Calculated properties

Compound, Symmetry, System, experiment, Functional, Remark, Result
pseudowollastonite-type SrGeO3, C2/c, point defect Zn_i, -, "r2SCAN, against HSE06's band edges", -, "donor transition level below the conduction band minimum 1.38 eV; min(ET − EV, EC − ET) for the deepest defect level 1.38 eV"
MnCo2In8, Cmmm, -, -, r²SCAN, -, compression modulus 64 GPa
C40 VSi2, -, -, volume = 12.82 Å³/atom (diffraction), r²SCAN, -, volume 12.5 Å^3/atom
GaBiTeO6, P312, -, -, r²SCAN, without LO-TO splitting, highest optical phonon frequency at Γ 712 cm⁻¹
Mn2TaSe6, P-31m, neutral Ta vacancy, -, r²SCAN, -, total magnetic moment difference (cell with one vacancy minus perfect cell) -4.99 μ_B
Zn2Ti3O8, P63mc, -, "ZnTi1.5O4 (alloy, spinel, Fd-3m): density = 4.52 g/cm³ (X-ray density)", r²SCAN, -, mass per unit volume 4.72 g/cc; energy relative to competing phases 42 meV per atom; energy of cohesion 5.84 eV/atom
rock-salt MgSe, Fm-3m, -, -, "G0W0 from r2SCAN, before the exciton", -, calculated G0W0 band gap without excitonic effects 3.54 eV
Hf3GaN2, P63/mmc, -, -, r²SCAN, -, "γ (most stable face and termination, N-rich limit) 1.73 J/m^2; N-rich-limit work function ϕ of the energetically favoured termination of the easiest-to-form face 3.32 eV"
Li2Mn2P3O12, P21/c, -, -, r2SCAN+U, the magnetic order is undecided, net magnetic moment μ 0.00 μ_B/atom
Al6Mg4O12Se, I-43m, -, -, r²SCAN, -, volume 13.8 Å^3/atom
MnPt2Si, Pnma, -, -, r²SCAN, -, max. atomic moment 4.13 μ_B; magnetisation μ0M 0.82 T; unsigned degree of spin polarisation at EF 17 %; energy by which FM order is favored over the best competing order 14 meV per magnetic atom
Bi3Sc10Te3, P-62m, -, -, r2SCAN+rVV10, -, mass per unit volume 6.51 g/cc; energy relative to competing phases 67 meV per atom; energy of cohesion 4.42 eV/atom; total density of states (TDOS) at EF 0.49 per eV per atom
Y8Si11, Imm2, -, -, "a learned potential, on slabs that it relaxed and DFT didn't", -, "Wulff-averaged surface energy from slabs optimized by a machine learning interatomic potential without DFT relaxation 1.34 J/m^2; area fraction of the dominant facet family in the Wulff shape (MLIP-relaxed slabs, no DFT relaxation) 48 %; equilibrium morphology flatness from MLFF-optimised slabs without DFT re-optimisation 1.09; elongation of the equilibrium crystal shape from slabs relaxed with a machine-learned potential rather than DFT 1.09; Wulff shape sphericity (MLIP-relaxed slabs, no DFT relaxation) 0.94"
Ti3Pr2O8Cl2, Pbcn, -, -, r²SCAN, -, formation enthalpy -3.35 eV/atom
Bi2FeTb6, P-62m, -, -, r2SCAN+rVV10, -, mass per unit volume 9.45 g/cc; energy relative to competing phases 17 meV per atom; total density of states (TDOS) at EF 0.59 per eV per atom
Zr3Sr2O8, C2/m, -, -, DD-r2SCANH with spin-orbit coupling, -, calculated Eg 6.86 eV